Simulation summary

PBE predicts that As2Ga3N (P3m1) has a lattice constant a of 3.808 Å, a lattice constant c of 9.381 Å, a density of 5.259 g/cm³, a mean distance to the nearest neighbour of 2.232 Å, a shortest distance from N to its first shell of neighbours of 1.961 Å and a longest distance from N to its first shell of neighbours of 1.961 Å.

LDA gives wurtzite GaN (P6_3mc) a volume of 11 Å³/atom. As measured, GaN (P63mc) has a volume of 11.52 Å³/atom (diffraction).

WC gives a sheet of VS2 (+1.5% uniaxial strain along a shortest lattice vector) a density of states within about 0.2 eV of the Fermi level of 0.499 states/eV per atom, a spin polarisation near the Fermi level of -14.38 % and a largest spin moment on one atom of 0.713 μB.

MACE-MPA-0+D3(BJ) (machine-learned potential) predicts that ordered GaTe0.5Se0.5 (P-6m2) has a lowest optical phonon at the zone centre (negative if imaginary) of 22.73 cm⁻¹.